Calculated properties

Crystal & Space group & observed & Functional & Mean atomic volume [Å³ per atom] \\
\hline
Lu₂O₃ & C2/m, monoclinic & Lu2O3 (I213): volume = 13.94 Å³/atom (diffraction) & r²SCAN0 & 12.9 \\